DFT results

## ordered In0.5Ga0.5As0.75P0.25 in No. 156, +1% biaxial strain in the (10-10) plane
PBEsol results
theoretical band gap E_g: 0.0 eV

## ordered Mg0.5Zn0.5Se in No. 160
PBE0@PBE results
theoretical band gap E_g: 3.3 eV

## PbHgSe2 in No. 156
GW (G₀W₀@PBE) results
theoretical band gap E_g: 0.7 eV

## ScPb2NbO6 in No. 25, -4.5% biaxial strain in the (010) plane, other dimensions held
B3LYP results
theoretical band gap E_g: 3.8 eV
observed: unstrained ScPb2NbO6 (alloy, Pm-3m): band gap = 3.2 eV (optical absorption edge)

## HfLu in No. 187, on the lattice of HfZr
MS2 results
theoretical band gap E_g: 0.0 eV

## ordered WSe0.25Te1.75 in No. 6, +3.38% shear strain between [001] and [010]
r2SCAN+rVV10 results
theoretical band gap E_g: 0.0 eV

## ordered PbS0.5Se0.5 in No. 156
r²SCAN results
theoretical band gap E_g: 1.5 eV
observed: PbS0.5Se0.5 (alloy, Fm-3m): band gap = 0.33 eV (300 K)

## CdSn3O4 in No. 99, on the lattice of MgSn3O4
HSE06@PBE results
theoretical band gap E_g: 0.7 eV

## LiInSe2 in P3m1
HSE06 results
theoretical band gap E_g: 0.9 eV
observed: LiInSe2 (Pna21): band gap = 2.83 eV (300 K, UV-vis-NIR transmission)

## Pb3ZrTi2O9 in No. 99
PBE+U results
theoretical band gap E_g: 2.3 eV

## ordered MoS1.5Se0.5 in No. 156, +1% uniaxial strain along [1-100], other dimensions held
GFN1-xTB (tight binding) results
remark: doubtful: it relaxed to a cell whose proportions differ from the given one's by over 8%
theoretical band gap E_g: 0.7 eV
observed: MoS1.5Se0.5 (alloy, P63/mmc): optical gap = 1.79 eV (1 layer, photoluminescence)

## ordered W0.5Mo0.5S2, ultrathin sheet, -0.75% biaxial strain in its plane
HSEsol results
theoretical band gap E_g: 2.5 eV

## LuVO3 in No. 74
r2SCAN+rVV10 results
theoretical band gap E_g: 0.0 eV

## ordered Hf0.5Zr0.5O2 in No. 115
PBE results
theoretical band gap E_g: 4.3 eV

## Y3Sc2InN6 in No. 156
r2SCAN+SOC results
theoretical band gap E_g: 0.9 eV

## ordered InSe0.75S0.25 in No. 156
PBE0@PBE results
theoretical band gap E_g: 1.7 eV

## YLuSi2O7 in No. 12, -1.5% biaxial strain in the (100) plane
LDA results
theoretical band gap E_g: 4.7 eV

## ordered Sn0.25Ge0.75Te in No. 8, -1.5% biaxial strain in the (001) plane
LDA results
theoretical band gap E_g: 0.3 eV

## Ge2In2O5 in P-3m1
HSE06@PBE results
theoretical band gap E_g: 1.1 eV

## YAl3O6 in R3
PBE results
theoretical band gap E_g: 5.1 eV

## ordered Hg0.5Zn0.5S in No. 156
PBE0 results
theoretical band gap E_g: 2.2 eV

## stannous oxide (SnO) in No. 31
HSE06@PBE results
theoretical band gap E_g: 2.2 eV
observed: SnO (P4/nmm): band gap = 0.7 eV

## TiWNb2Co8 in No. 156
PBE results
theoretical band gap E_g: 0.0 eV

## TiWS3Se in P3m1, +1.5% biaxial strain in the (0001) plane, other dimensions held
PBE results
theoretical band gap E_g: 0.0 eV